Computed values

compound, symmetry, system, functional, remark, result, expt.
rock-salt VN, Fm-3m, -, optPBE-vdW, -, mean atomic volume 9 Å^3/atom, "volume 8.82 Å³/atom (293 K, diffraction)"
NiPt2CoFe6, P4mm, -, PBEsol, -, elastic constant C13 191.3 GPa; elastic constant C33 264.5 GPa; elastic constant C44 128.6 GPa; largest local spin magnetic moment μ_spin 2.951 μB; Poisson's ratio (Voigt–Reuss–Hill average) 0.321; polycrystalline longitudinal sound velocity 5.307 km s⁻¹, -
Zn6Zr2Sc(10-10) surface, P6/mmm, t_film = 6.4 Å, PBEsol, -, DOS within ~0.2 eV of E_F 0.921 states/eV per atom, -
VTi2C2(001) surface, C2/m, t_film = 5.5 Å, PET-OMAD-S (machine-learned potential), -, surface energy per unit area 2.4 J m-2, -
Ba3MoO6, C2/m, "Pb substituting for Ba (6-fold site), 1 in 12", MS0, doubtful: it includes the strain energy of another functional's geometry, substitutional energy 3.8 eV, -
PdPt2Te6, -, "(11-20)-oriented film, film thickness ca. 10 Å, Miller–Bravais indices {10-10} in the hexagonal parent, S substitution at the outermost Te positions", r2SCAN, -, E_vac − E_F 5.6 eV, -
Ga4CuNi2Y(11-20) surface, R-3m, t_film = 10.1 Å, PET-OMat-S (machine-learned potential), -, surface energy per unit area 1.1 J m-2, -
Cu2Ag2Ba2Se3S, Cm, -, HSE06, doubtful: the cell and its end members may not have kept one structure, mixing energy relative to BaAgCuSe2 and BaAgCuS2 in the Cmme structure 2.146 meV atom⁻¹, -